HSE06@PBE predicts that Ga3Al2As5 (Imm2) has a calculated lowest direct band-gap energy E_dir of 1.759 eV. Experimentally, Al0.40Ga0.60As (alloy, F-43m) has a band gap of 1.92 eV (film, 296 K, band-edge photoluminescence peak energy, composition by AES).
SevenNet-l3i5 (machine-learned potential) predicts that Au1 Hf2 (I4/mmm, tetragonal) has an average volume per atom of 20.6 Å³ per atom. In experiments on it, the volume is 20.19 Å³/atom (diffraction).
GW (G₀W₀@PBE) gives Ca1 Li1 Sb1 (P4/nmm, tetragonal) ((001)-plane biaxial strain: +1%) a calculated lowest direct band-gap energy E_dir of 1.769 eV.
DFT-HSE06 gives Lu1 O6 Rb1 Ti2 (Amm2, orthorhombic) (fixed KLuTi2O6 cell) a calculated bandgap energy of 3.92 eV.
HSE06@PBE gives a 2D sheet of Bi1 In1 Sn1 Te4 a calculated lowest direct band-gap energy E_dir of 0.981 eV.
DFT-r2SCAN gives Bi2FeAlO6 (R-3) (+1% biaxial strain in the (0001) plane) a magnetic moment per atom of 0.50 μB per atom.
DFT (LDA) predicts that cubic potassium hexachlorostannate(IV) (Fm-3m, cubic) (remark: doubtful) has a hole conductivity effective mass (directional harmonic mean) of 1.144 m₀.
DFT-PBE predicts that SnSi2 (C2/m) has a shortest Sn nearest-neighbor distance of 2.597 Å.
r2SCAN+rVV10 gives Ga1 In2 (P-62m, hexagonal) a DOS within ~0.2 eV of E_F of 0.469 states/eV per atom.
MACE-MPA-0 (machine-learned potential) gives a 2D sheet of manganese dibromide (remark: without LO-TO splitting) a highest phonon wavenumber at q = 0 (without LO–TO splitting) of 214 1/cm.
DFT-PBE predicts that O6 Pb2 Sn1 Ti1 (P4/mmm, tetragonal) has a mass per unit volume of 8.492 g/cm³, a mean nearest-neighbour distance of 2.154 Å, a cell parameter a of 4.055 Å, a unit-cell parameter c of 8.050 Å and an average distance from the Sn site to its 6 nearest neighbors of 2.048 Å.
rigid-ion Morse (force field) predicts that perovskite magnesium metagermanate (Pnma, orthorhombic) ([001] axis strained uniaxially by -3%) has an average volume per atom of 9.3 Å³ per atom. In the lab, unstrained MgGeO3 (C2/c) shows a volume of 10.88 Å³/atom (293 K, diffraction).
DFT (LDA) predicts that SnGeTe4 (Cmc21) (-0.75% biaxial strain in the (010) plane) has an average volume per atom of 29.5 Å³ per atom.
MACE-MPA-0+D3(BJ) (machine-learned potential) gives ordered Zr0.5Ti0.5S2 (P-3m1, trigonal) ((0001)-plane biaxial strain: +2.4%) (remark: without LO-TO splitting) a highest phonon wavenumber at q = 0 (without LO–TO splitting) of 327 1/cm.
DFT-PBE predicts that Ni2 Sn1 Tm6 (Immm, orthorhombic) has a cell parameter a of 9.162 Å, a unit cell dimension b of 9.518 Å and a unit-cell parameter c of 10.03 Å.
DFT-PBE gives TlAl2CSb (P4mm) (remark: doubtful: it includes the strain energy of another functional's geometry) a ΔH_f of 0.28 eV per atom.